| Crystal | Symmetry | System | Method | Remark | Result | measured |
|---|---|---|---|---|---|---|
| triclinic Mn3Hf(SeO3)8 | P-1, triclinic | - | hybrid DFT (HSE06) | the magnetic order is undecided | largest atomic moment 2.61 μB; magnetisation 0.00 T; lead of parallel spins over the best other order 0.0 meV per magnetic atom | - |
| Al2Te3 | I-42d | - | DFT (r2SCAN) | - | density 2.08 g/cm³; energy above competing phases 70 meV/atom; cohesive energy 3.29 eV/atom | Al2Te3 (hexagonal, P63mc): density = 4.5 g/cm³; Al2Te3 (phase not stated): cohesive energy = 3.36 eV per atom (heats of formation) |
| VBO4 | I-4 | - | r2SCAN+rVV10 | - | shear modulus 26 GPa; Young's modulus 55 GPa | - |
| tetragonal Sc4HfSiO4(AsO4)4 | I4_1/a, tetragonal | - | DFT (r2SCAN) | - | net magnetic moment 0.00 μB per atom | - |
| ZnTeO4 | Pbcn | - | hybrid DFT (HSE06) | - | theoretical band gap 2.49 eV | - |
| rhombohedral AgCrTe2 | R-3m, rhombohedral | - | r2SCAN+rVV10 | - | bulk modulus 65 GPa | - |
| tetragonal Ca5Pt3(101) surface | I4/mcm, tetragonal | - | DFT (r2SCAN) | - | surface energy 0.75 J/m² | - |
| rhombohedral K3NaLa4O8 | R-3m, rhombohedral | - | DFT (r2SCAN) | - | density 4.77 g/cm³; energy above competing phases 13 meV/atom; cohesive energy 5.49 eV/atom | - |
| orthorhombic IrB(100) surface | Cmcm, orthorhombic | - | DFT (PBEsol) | - | surface energy 1.26 J/m² | - |
| orthorhombic Ga3BO6 | Pnma, orthorhombic | - | hybrid DFT (HSE06) | - | theoretical least direct gap 5.08 eV | - |
| trigonal Ca7Cd2Se3S6 | P-3m1, trigonal | - | r2SCAN+rVV10 | - | bulk modulus 64 GPa | - |
| orthorhombic Ba4InAs3Te | Pbam, orthorhombic | - | r2SCAN+rVV10 | - | formation energy -1.39 eV per atom | - |
| triclinic In7GeCAs7S32(111) surface | P1, triclinic | - | r2SCAN+rVV10 | may be polar | surface energy 0.47 J/m² | - |
| orthorhombic Ni3(PO4)2 | Cmce, orthorhombic | - | hybrid DFT (HSE06) | - | theoretical least direct gap 5.07 eV; density 4.83 g/cm³; energy above competing phases 41 meV/atom | Ni3(PO4)2 (P21/c): band gap = 4.74 eV (powder, diffuse reflectance) |
| monoclinic HfZr2Ni2(10-1) surface | C2/m, monoclinic | spin polarisation off | DFT (r2SCAN) | - | surface energy 1.81 J/m² | - |
| L12 ScAl3 | Pm-3m, cubic | - | DFT (r2SCAN) | - | mean energy of a set of vacancies 1.28 eV | - |